When PdPtBi2O8 in P2/m (-0.5% (100) biaxial strain) is calculated with PBEsol+DMFT, the computed band gap is 0.00 eV.

We ran r2SCAN on V2Ti2O7 in C2/m and found that its lattice constant a is 6.222 Å, its lattice constant b is 8.470 Å, its lattice constant c is 5.099 Å, its density is 3.871 g/cm³, its mean distance to the nearest neighbour is 1.861 Å and its β of the conventional cell is 98.78 °.

When Sc5Bi4Te in I4/mmm is calculated with SevenNet-0 (machine-learned potential), the lowest optical phonon at the zone centre (negative if imaginary) is 20.35 cm⁻¹.

We ran MS0 on TiRuRhAl in F-43m (-1.2% biaxial strain in the (110) plane) and found that its volume is 13.6 Å³/atom.

When Ag2TlNbO4 in I-42m is calculated with HSE06, the volume is 17.4 Å³/atom.

When RbCoS2 in R-3m is calculated with PBEsol, the lowest optical phonon at the zone centre (negative if imaginary) is 87.18 cm⁻¹.

When CrCo4 in I4/m is calculated with LDA, the density of states within about 0.2 eV of the Fermi level is 1.605 states/eV per atom, the spin polarisation near the Fermi level is 4.90 % and the largest spin moment on one atom is 0.666 μB.

When Au4Ga3Bi3 in P3m1 (-0.5% (0001) biaxial strain) is calculated with MS-PBEl, the density of states within about 0.2 eV of the Fermi level is 0.408 states/eV per atom.

We ran LDA on Cd2Zn3STe4 in R3m (remark: doubtful: the gap is so narrow that the bands may be crossed or inverted) and found that its computed band gap is 0.14 eV.

When C14H10Ga2Cl4O4 in P-1 is calculated with rVV10, the lowest optical phonon at the zone centre (negative if imaginary) is 48.74 cm⁻¹.

We ran LDA on CaMn2P2 in I4/mmm (+1% (001) biaxial strain) and found that its density of states within about 0.2 eV of the Fermi level is 0.794 states/eV per atom, its spin polarisation near the Fermi level is -24.94 % and its largest spin moment on one atom is 0.804 μB. In the lab, unstrained CaMn2P2 (P-3m1) shows an ordered moment of 4.2 μB (single crystal, for Mn, 6 K, single-crystal neutron diffraction).

We ran HSE06 on Be2HgZnTeSe3 in Cm (+1.6% biaxial strain in the (001) plane) and found that its computed smallest direct gap is 1.384 eV.

We ran DD-RSH-CAM on TlRbK2Cl4 in P2/m and found that its onset of strong absorption (10 per μm) is 7.111 eV, its reflectance at 589 nm is 5.316 %, its refractive index at 589 nm is 1.599, its extinction coefficient at 589 nm is 0.000, its refractive index at 193 nm is 1.887 and its extinction coefficient at 193 nm is 0.000.

We ran PBEsol on Sn2HgBi2 in I4/mmm and found that its energy of formation is 0.12 eV/atom.

We ran r2SCAN on PbCrF6 in R-3 and found that its density of states within about 0.2 eV of the Fermi level is 0.602 states/eV per atom, its spin polarisation near the Fermi level is 100 % and its largest spin moment on one atom is 2.059 μB.

We ran r2SCAN on LiAg2Cl3 in Cmmm and found that its volume is 20.3 Å³/atom.